Calculated properties

Within r2SCAN, a tetragonal Li₄O₅W(110) slab [I4, #79] is found to have a surface energy σ of 0.61 J m⁻².
Within r²SCAN+rVV10, CaCdSe2 [P4/nmm] is found to have a rigidity modulus of 34 GPa and a Young's modulus E of 87 GPa.
cubic germanium dioxide [Pa3̄, #205] was studied in r2SCAN, where its average volume per atom equals 8.6 Å3/atom. As measured, GeO2 (P42/mnm) has a volume of 9.26 Å³/atom (diffraction).
Within r²SCAN+rVV10, olivine-type Ca₂GeS₄ is found to have a ρ_calc of 2.67 g/cm^3, a decomposition energy ΔE_d (compound minus competing phases) of -21 meV atom⁻¹ and an E_coh per atom of 4.57 eV atom⁻¹. As measured, it has a density of 2.58 g/cm³ (orthorhombic).
Within r²SCAN0, tetragonal barium orthosilicate [I4/mmm, #139] is found to have a computed E_g^dir of 5.67 eV, a ρ_calc of 6.33 g/cm^3 and a decomposition energy ΔE_d (compound minus competing phases) of 373 meV atom⁻¹. Measurements on Ba2SiO4 (Pnma) find a density of 5.48 g/cm³ (Eu2+-activated phosphor).
triclinic Ca₄HfN₄ [P1̄, #2] was studied in HSE06+D3, where its computed E_g^dir equals 2.37 eV, its ρ_calc equals 4.51 g/cm^3 and its decomposition energy ΔE_d (compound minus competing phases) equals 13 meV atom⁻¹.
tetragonal ordered Cd₀.₅Zn₀.₅Se [P4̄m2, #115] was studied in r2SCAN, where its computed Kane energy parameter of the lowest vertical band-to-band transition equals 7.25 eV.
orthorhombic As₂K₂Pd [Cmcm, #63] was studied in r2SCAN, where its ρ_calc equals 3.94 g/cm^3, its decomposition energy ΔE_d (compound minus competing phases) equals -75 meV atom⁻¹ and its E_coh per atom equals 2.94 eV atom⁻¹.
Within r2SCAN, orthorhombic O₁₁Sr₄V₄ [Cmmm, #65] is found to have a reflectance at a wavelength of 58.4 nm from time-dependent density functional theory of 6.5 %, a reflectance at a wavelength of 30.4 nm from time-dependent density functional theory of 1.19 %, a 1/α at 58.4 nm (TDDFT) of 8.6 nm and a 1/α at 30.4 nm (TDDFT) of 15.9 nm.
tetragonal BaLaO [P4/nmm, #129] was studied in PBEsol, where its ρ_calc equals 4.42 g/cm^3, its decomposition energy ΔE_d (compound minus competing phases) equals 111 meV atom⁻¹ and its density of states at the Fermi energy equals 0.77 per eV per atom.
Within r2SCAN, a cubic BaZn(110) slab [Pm3̄m, #221] is found to have a surface energy σ of 0.47 J m⁻².
Within r²SCAN+rVV10, for the best-conducting or the mean polarisation, rhombohedral Cd₈Dy₃ [R3̄m, #166] (remark: above a zero of ε1 at 0.44 eV that is too damped to count) is found to have a ħω_p of the lowest plasmon (most conductive polarisation or polarisation average) of 9.95 eV.
an orthorhombic NbPt₂(001) slab [Immm, #71] was studied in r2SCAN, where its surface energy σ equals 2.39 J m⁻².
Within r²SCAN+rVV10, K2PdS2 [Immm] is found to have a heat of formation of -1.08 eV atom⁻¹.
a monoclinic Ba₅O₆Y(001) slab [C2/m, #12] was studied in r²SCAN+rVV10, where its vacuum work function equals 2.72 eV.
Within r2SCAN, an orthorhombic ruthenium tetraboride(001) slab [Pmmn, #59] is found to have a surface energy σ of 2.35 J m⁻².